Calculated properties

| Compound | Symmetry | Case | lab value | Method | Remark | Result |
|---|---|---|---|---|---|---|
| hexagonal manganese monoxide | P-62m | - | MnO (Fm-3m): volume = 10.99 Å³/atom (diffraction) | r2SCAN+rVV10 | - | volume per atom 11.5 Å3/atom |
| rhombohedral BiRhF<sub>6</sub> | R-3 | substitutional platinum on the rhodium site, site fraction 1/4 | - | HSE06 | - | energy of substitution 2.56 eV |
| Y4Hf2AsP5 | C2/m | - | - | PBEsol | - | formation enthalpy -1.55 eV per atom |
| tetragonal Ag<sub>3</sub>Cu(101) surface | P4/nmm | 8.4-Å-thick slab | - | HSE06 | - | density of states within about 0.2 eV of the Fermi energy 0.280 states/eV per atom |
| rhombohedral K<sub>2</sub>SnTeO<sub>6</sub> | R3 | neutral interstitial tellurium, 30 atoms per supercell, pure elements as reference | - | r2SCAN | - | E<sub>form</sub> 4.17 eV |
| SnAt2 | P63mc | - | - | r2SCAN | doubtful: it includes the strain energy of another functional's geometry | formation enthalpy -0.67 eV per atom |
| monoclinic Mo<sub>2</sub>SeTe<sub>3</sub> | P2/m | sheet, 4-layer slab | - | rVV10 | - | ionization potential (IP) 4.93 eV |
| monoclinic Sc<sub>3</sub>Ir<sub>2</sub>Ga<sub>4</sub> | C2/m | - | - | r2SCAN+SOC | - | density of states within about 0.2 eV of the Fermi energy 0.447 states/eV per atom |
| monoclinic La<sub>3</sub>NPSb(001) surface | P2<sub>1</sub>/m | 9.2-Å-thick slab | - | PBEsol | - | WF 2.91 eV |
| tetragonal Ni<sub>2</sub>CuAl | I-4m2 | substitutional gold on the nickel site (site 1 of 2), site fraction 1/16 | - | AM05 | doubtful: it includes the strain energy of another functional's geometry | energy of substitution 0.43 eV |
| orthorhombic magnesium fluoride(010) surface | Pbcn | 11.1-Å-thick slab | bulk MgF2 (P42/mnm): optical gap = 11.8 eV (single crystal) | r2SCAN | - | computed min. direct gap 7.500 eV |
| orthorhombic Mg<sub>2</sub>SSe(010) surface | Pmmn | 10.6-Å-thick slab | - | SCAN | - | electron affinity 2.66 eV |
| trigonal LaIrRhO<sub>6</sub> | P312 | - | - | r2SCAN | not the ground state; doubtful | average bond length from Ir to its 6 closest atoms 1.963 angstrom |
| tetragonal KCeSe<sub>4</sub>(100) surface | P4/nbm | 6.3-Å-thick slab | - | EV93 | - | largest local spin magnetic moment μ<sub>spin</sub> 0.869 μ_B |
| trigonal Ta<sub>3</sub>Nb<sub>4</sub>C<sub>3</sub>N<sub>4</sub> | P3m1 | - | - | r2SCAN | - | density of states within about 0.4 eV of the Fermi energy 0.443 states/eV per atom |
| trigonal SrScPt<sub>2</sub>Ga<sub>2</sub>(11-20) surface | P-3m1 | 8.8-Å-thick slab | - | r2SCAN | - | surface energy σ 1.27 J m-2 |
| Cu2BiInSe4 | I-42m | Ti substituting for Bi, 1 in 4 | - | HSE06+SOC | doubtful: the step to a band edge, which was taken from another method's bands, may not hold here | computed maximum bandgap in the neighbourhood of the Fermi energy 1.036 eV; computed HOMO-LUMO gap 1.036 eV |
| CdZn5Se4TeS | P3 | - | - | r2SCAN | - | Debye temperature from elastic constants 260.1 K |
| tetragonal Pd<sub>5</sub>SnSe | P4/mmm | neutral tin antisite on the palladium site (11-fold site), periodic cell with 28 atoms | - | r2SCAN+rVV10 | - | density of states within about 0.4 eV of the Fermi energy 0.490 states/eV per atom |
| cubic manganese metal | I-43m | substitutional zinc atom (site 3 of 4), site fraction 1/29 | - | PET-OMat-S (machine-learned potential) | - | energy of substitution 1.16 eV |
| rhombohedral Sn<sub>3</sub>BiTe<sub>4</sub> | R-3m | neutral interstitial tin, 32 atoms per supercell, pure elements as reference | - | HSE06 | doubtful: it includes the strain energy of another functional's geometry | E<sub>form</sub> 1.71 eV |
| Zr3SnN | Cmcm | - | - | r2SCAN | - | formation enthalpy -1.15 eV per atom |
| trigonal Nb<sub>2</sub>WMoSe<sub>8</sub> | P3m1 | neutral niobium vacancy defect (site 2 of 2), periodic cell with 36 atoms | - | r2SCAN+rVV10 | - | average outward breathing displacement of the defect's nearest neighbours -0.046 angstrom; largest displacement magnitude among host-lattice atoms 0.064 angstrom |
| orthorhombic Tl<sub>2</sub>Cu<sub>2</sub>SnSe<sub>4</sub> | Fmm2 | neutral thallium antisite on the tin site, periodic cell with 36 atoms | - | HSE06 | doubtful: a missing or small moment may come from starting with too little spin, or none | computed maximum bandgap in the neighbourhood of the Fermi energy 0.831 eV; computed HOMO-LUMO gap 0.000 eV |
| AuInSn | P63mc | neutral Sn vacancy, 24-atom cell | - | HSE06 | - | density of states within about 0.4 eV of the Fermi energy 0.372 states/eV per atom |
| Pd7Sn | Fm-3m | Pb substituting for Sn, 1 in 4 | - | revTPSS | - | density of states within about 0.4 eV of the Fermi energy 1.137 states/eV per atom |
| hexagonal TaNbC<sub>2</sub> | P-6m2 | substitutional boron on the carbon site (next to 3 Nb and 2 Ta), site fraction 1/16 | - | r2SCAN+SOC | doubtful | energy of substitution 0.56 eV |
| hexagonal InAl<sub>2</sub>C | P6<sub>3</sub>/mmc | substitutional gallium on the indium site, site fraction 1/8 | - | SOGGA | doubtful: it includes the strain energy of another functional's geometry | energy of substitution -0.13 eV |
| hexagonal AuAl | P-6m2 | substitutional germanium on the aluminum site, site fraction 1/12 | - | PET-OMat-S (machine-learned potential) | - | energy of substitution 0.90 eV |
| rhombohedral Fe<sub>4</sub>Ni(10-11) surface | R-3m | 4.2-Å-thick slab | - | PBEsol | - | computed VBM–CBM gap 0.00 eV |
| MgAl2O4 | Cmcm | Mn substituting for Mg, 1 in 6 | - | PBE0 | - | computed maximum bandgap in the neighbourhood of the Fermi energy 5.993 eV; computed HOMO-LUMO gap 5.993 eV; net spin magnetic moment per cell 5 μ_B; largest local spin magnetic moment μ<sub>spin</sub> 4.350 μ_B |
| tetragonal ZrTaSi | I4/mmm | - | - | PET-OMat-S (machine-learned potential) | - | compression modulus 151 GPa |